Calculated properties

With r²SCAN, we obtain for Al1 As4 Li1 Si2 in Pmn2_1, orthorhombic a volume of 21.7 Å³ per atom.
With r²SCAN+rVV10, we obtain for In2 Se3 in Cmc2_1, orthorhombic a volume of 27.2 Å³ per atom. In experiments on In2 Se3 (R-3m), the volume is 27.85 Å³/atom (diffraction).
Calculations on Pt1 Ru2 in P-3m1, trigonal with r²SCAN yield a volume of 14.2 Å³ per atom.
Calculations on Ga1 In5 Pt3 Rb1 in Pmmn, orthorhombic with r²SCAN yield a net magnetic moment of 0.00 μB per atom.
Calculations on BeAl2O4 in Fd-3m with LDA yield a volume of 7.9 Å³ per atom. In the lab, BeAl2O4 (Pnma) shows a volume of 8.14 Å³/atom (diffraction).
Calculations on a (103)-oriented surface of Ge2 Sn1 in I4_1/amd, tetragonal with r²SCAN yield a surface energy of 0.92 J/m².
Calculations on O24 Si1 Sr8 Ti7 in P4/m, tetragonal with r²SCAN yield a calculated band gap of 2.23 eV.
With HSE06, we obtain for cubic CaF2 a calculated band gap of 9.45 eV. Experiment gives it a band gap of 12.5 eV.
With r²SCAN+rVV10, we obtain for Cs1 Hf1 Na2 O4 Rb1 in Ima2, orthorhombic a formation energy of -2.27 eV per atom.
With HSE06+D3, we obtain for SrSnS2 in P21/m a calculated band gap of 1.84 eV.
With HSE06, we obtain for Gd7 O32 Si1 Ti1 V7 in Fmm2, orthorhombic a calculated band gap of 3.98 eV.
Calculations on Cu4 Lu1 Mg12 S20 Y3 in Pmm2, orthorhombic with r²SCAN yield a formation energy of -1.60 eV per atom.